Computed values

## hcp titanium, +1.5% biaxial strain in the (10-10) plane
hybrid DFT (HSE06) results
calculated E_gap: 0.00 eV
experiment: unstrained Ti (P63/mmc): band gap 0 eV (a metal, no gap)